| formula | symmetry | system | expt. | functional | remark | result |
|---|---|---|---|---|---|---|
| Mg2RhAl3 | P63/mmc | neutral Al-on-Rh antisite (Al_Rh), supercell of 36 atoms | - | DFT-HSE06 | - | density of states within about 0.4 eV of the Fermi energy 0.279 states/eV per atom |
| ordered Hf0.5Zr0.5SeTe | P3m1 | - | - | r2SCAN+D3(BJ) | doubtful | density of states within about 0.4 eV of the Fermi energy 0.227 states/eV per atom |
| Fe3Ge | Pm-3m | - | ordered moment = 2.2 μB (for Fe, by magnetisation measurements) | DFT-r2SCAN | - | density of states within about 0.4 eV of the Fermi energy 0.540 states/eV per atom; electron spin polarization in an energy window around E_F -4.48 %; largest local spin magnetic moment μ_spin 2.540 Bohr magnetons |
| Ti4MoC5 | R-3m | - | - | DFT-PBEsol | - | density of states within about 0.4 eV of the Fermi energy 0.272 states/eV per atom |